Calculated properties

We ran r2SCAN+rVV10 on monoclinic ordered In₂Se₂.₅S₀.₅ [C2/m] and found that its bulk modulus is 49 GPa.
When Zr16CrAs15 [Im-3m] is calculated with DFT (r2SCAN), the bulk modulus is 119 GPa.
We ran DFT (r2SCAN) on orthorhombic GaPtEr [Pnma] and found that its bulk modulus is 128 GPa.
When tetragonal Sn₂CdLi₂ [I4₁/amd] is calculated with r2SCAN+rVV10, the bulk modulus is 43 GPa.
When orthorhombic Cu₃GeO₄ [Pmn2₁] is calculated with DFT (r2SCAN), the bulk modulus is 98 GPa.
When modderite (CoAs) is calculated with DFT-PBEsol, the bulk modulus is 180 GPa. In experiments on it, the bulk modulus is 123 GPa (MnP-type orthorhombic, high-pressure diffraction).
We ran r2SCAN+rVV10 on monoclinic TaSn₁₁Pb₄Te₁₆ [Cm] and found that its bulk modulus is 35 GPa.
We ran DFT (r2SCAN) on cubic Rh₇Nb [Fm3̄m] and found that its bulk modulus is 275 GPa.
When orthorhombic IrMoTi₃ [Cmcm] is calculated with DFT-PBEsol, the bulk modulus is 186 GPa.
When cubic ZrY₃O [Pm3̄m] is calculated with r2SCAN+rVV10, the bulk modulus is 73 GPa.
We ran DFT (r2SCAN) on monoclinic CdMg₂Te₃ [Cc] and found that its bulk modulus is 38 GPa.
When Y11OsF36 [P1] is calculated with DFT (r2SCAN), the bulk modulus is 133 GPa.
We ran DFT (r2SCAN) on orthorhombic Be₃Zr₂Si [Fmmm] and found that its bulk modulus is 135 GPa.
We ran DFT (r2SCAN) on Ag2Mo2O7 [P-1] and found that its bulk modulus is 61 GPa.
We ran DFT (r2SCAN) on Cu8PdB8C31N32 [P1] and found that its bulk modulus is 58 GPa.
We ran r2SCAN+rVV10 on rhombohedral CoSr₄O₆ [R3̄c] and found that its bulk modulus is 110 GPa.
When monoclinic La₅Sr₃Li₄O₁₂ [Pm] is calculated with r2SCAN+rVV10, the bulk modulus is 114 GPa.
We ran DFT (r2SCAN) on tetragonal AlNbIr₂ [P4/mmm] and found that its bulk modulus is 266 GPa.
We ran DFT (r2SCAN) on tetragonal Ni₄Mg₃Si₄N₃ [I4/mmm] and found that its bulk modulus is 147 GPa.
We ran r2SCAN+U+rVV10 on Rb2NiO2 [I4/mmm] and found that its bulk modulus is 33 GPa.
We ran DFT (r2SCAN) on orthorhombic AgNa₃S₂ [Ibam] and found that its bulk modulus is 32 GPa.
We ran DFT (r2SCAN) on orthorhombic GaMg₇ [Pmmn] and found that its bulk modulus is 43 GPa.
We ran DFT-PBEsol on Sc4V23NiGe24 [C2] and found that its bulk modulus is 156 GPa.
When Mg8Al [I4/mmm] is calculated with r2SCAN+rVV10, the bulk modulus is 43 GPa.